Computed values

K6OSe2 in P-3m1 was studied in DFT-PBEsol, where its volume equals 28.1 Å³ per atom. Sr2MnZnO2SeS in P3m1 (1 + 1 superlattice) was studied in LDA+U, where its volume equals 19.4 Å³ per atom. When Sn (I41/amd) is measured, the volume is 27.05 Å³/atom (diffraction). β-tin in I41/amd was studied in DFT-PBEsol, where its volume equals 26.9 Å³ per atom. MoWN2 in P-6m2 (4 + 4 superlattice) was studied in DFT-PBEsol, where its volume equals 10.0 Å³ per atom. Sc4AuCuAgCd in R3m (1 + 1 superlattice) was studied in DFT-r2SCAN, where its volume equals 19.5 Å³ per atom. MgFePt2 in Pmmm was studied in OFR2, where its volume equals 14.5 Å³ per atom. Within DFT-PBEsol, B2 PdAl in Pm-3m is found to have a volume of 14.1 Å³ per atom. PdAg2Se in Cmcm was studied in PET-OMAD-S (machine-learned potential), where its volume equals 17.6 Å³ per atom. Within DFT-r2SCAN, CsRb3Pt2Bi4 in Amm2 is found to have a volume of 38.9 Å³ per atom. Within DFT-HSE06, Cu6TiIn in P21/m (2 + 2 superlattice) is found to have a volume of 13.6 Å³ per atom. Within PET-OMAD-S (machine-learned potential), In2NbVO8 in Amm2 (1 + 1 superlattice) is found to have a volume of 14.2 Å³ per atom. Within SevenNet-l3i5 (machine-learned potential), CsRbC2N2 in Pm (1 + 1 superlattice) is found to have a volume of 24.4 Å³ per atom. Within DFT-PBEsol, TiCo2CuAlGa in Pmm2 (1 + 1 superlattice) is found to have a volume of 12.2 Å³ per atom. Within DFT-PBEsol, KInO2 in P63/mmc is found to have a volume of 14.4 Å³ per atom. Within rev-vdW-DF2, PbTlSeBr in R3m is found to have a volume of 32.8 Å³ per atom. Measurements on TiPd (Pm-3m) find a volume of 16.08 Å³/atom (diffraction). Within EAM (force field), alpha-TiPd is found to have a volume of 16.6 Å³ per atom.